{"formula": "Dy2GeI2", "sg": "P-3m1", "xc": "r2SCAN+rVV10", "volume [Å³ per atom]": 32.2}
{"formula": "MgTi4Te8", "sg": "R-3m", "xc": "r2SCAN+rVV10", "volume [Å³ per atom]": 27.6}
{"formula": "CeAg2UO2Te2", "sg": "P4mm", "xc": "DFT-r2SCAN", "volume [Å³ per atom]": 21.6}
{"formula": "C11H8Fe2O8S3", "sg": "P-1", "xc": "r2SCAN+rVV10", "volume [Å³ per atom]": 12.5}
{"formula": "La3Ru8P8", "sg": "P4/mmm", "xc": "DFT-r2SCAN", "volume [Å³ per atom]": 18.4}
{"formula": "C9H7Br2NO2", "sg": "Cc", "xc": "r2SCAN+rVV10", "volume [Å³ per atom]": 11.4, "measured": "volume = 11.96 Å³/atom (213 K, diffraction)"}
{"formula": "ZrNb3V8", "sg": "P3m1", "xc": "DFT-r2SCAN", "volume [Å³ per atom]": 15.4}
{"formula": "o-Ni4B3", "xc": "DFT-r2SCAN", "volume [Å³ per atom]": 8.2, "measured": "volume = 8.36 Å³/atom (diffraction)"}
{"formula": "Ta2Cr3Mn", "sg": "R-3m", "xc": "DFT-r2SCAN", "volume [Å³ per atom]": 13.7}
{"formula": "CaLa3Zn3", "sg": "Cmmm", "xc": "DFT-r2SCAN", "volume [Å³ per atom]": 28.1}
{"formula": "Y3Al11", "sg": "Immm", "xc": "DFT-r2SCAN", "volume [Å³ per atom]": 19.3}
{"formula": "BaCu2(PO4)2", "sg": "P-1", "xc": "DFT-r2SCAN", "volume [Å³ per atom]": 14.0}
{"formula": "ZrGa2Al", "sg": "I-4m2", "xc": "DFT-r2SCAN", "volume [Å³ per atom]": 17.3}
{"formula": "Ca4MnO5", "sg": "I4/m", "xc": "r2SCAN+U", "volume [Å³ per atom]": 13.2}
{"formula": "Mn3Fe", "sg": "P4/mmm", "xc": "DFT-r2SCAN", "volume [Å³ per atom]": 13.1}
{"formula": "AgAlCl5", "sg": "C2/c", "xc": "r2SCAN+rVV10", "volume [Å³ per atom]": 26.5}